In the lab, FeAlO3 (orthorhombic, Pna21) shows a saturation moment per atom of 0.08 μB (powder, approximate, spontaneous magnetization per Fe).
Q: What does r²SCAN+U give for FeAlO3 (R3c)?
A: The maximum atomic magnetic moment μ_max is 3.92 μB, the magnetisation μ0M is 0.00 T and the energy of the lowest non-ferromagnetic order relative to the ferromagnetic state is -138 meV per magnetic atom.

Q: What does r²SCAN+rVV10 give for BaGdI5 (C2/c)?
A: The maximum atomic magnetic moment μ_max is 7.00 μB, the magnetisation μ0M is 0.00 T and the energy of the lowest non-ferromagnetic order relative to the ferromagnetic state is -1 meV per magnetic atom.

Task: estimate the r²SCAN+U+rVV10 result for KMnBr3 (Pnma).
Answer: maximum atomic magnetic moment μ_max 4.54 μB, magnetisation μ0M 0.00 T and energy of the lowest non-ferromagnetic order relative to the ferromagnetic state -26 meV per magnetic atom

As measured, FeO(OH) (α (goethite), Pnma) has an ordered moment of 4 μB (for Fe). As measured, FeO(OH) (goethite, Pnma) has a saturation magnetisation of 0.0025 T (weak moment from uncompensated spins at vacancies).
Q: What does r²SCAN+U give for iron oxyhydroxide (FeO(OH)) (I4_1md)?
A: The maximum atomic magnetic moment μ_max is 3.88 μB, the magnetisation μ0M is 0.00 T and the energy of the lowest non-ferromagnetic order relative to the ferromagnetic state is -75 meV per magnetic atom.

Task: estimate the DFT (r2SCAN) result for Fe5Co8Al3 (Pm-3m).
Answer: maximum atomic magnetic moment μ_max 3.03 μB, magnetisation μ0M 1.60 T, absolute value of the spin polarization at EF 100 % and energy of the lowest non-ferromagnetic order relative to the ferromagnetic state 122 meV per magnetic atom

Q: What does DFT-PBEsol give for CrRu2O6 (P4_2/mnm)?
A: The maximum atomic magnetic moment μ_max is 1.44 μB, the magnetisation μ0M is 0.00 T, the absolute value of the spin polarization at EF is 0.0 % and the energy of the lowest non-ferromagnetic order relative to the ferromagnetic state is -17 meV per magnetic atom.

Q: What does DFT (r2SCAN) give for AgCmO2 (R-3m)?
A: The maximum atomic magnetic moment μ_max is 6.39 μB, the magnetisation μ0M is 0.00 T and the energy of the lowest non-ferromagnetic order relative to the ferromagnetic state is -24 meV per magnetic atom.

Experiment gives BiNiO3 (P-1) an ordered moment of 1.76 μB (for Ni, 5 K, neutron powder diffraction).
Task: estimate the r²SCAN+U result for bismuth nickelate (BiNiO3) (R3c).
Answer: maximum atomic magnetic moment μ_max 1.65 μB, magnetisation μ0M 0.00 T and energy of the lowest non-ferromagnetic order relative to the ferromagnetic state -71 meV per magnetic atom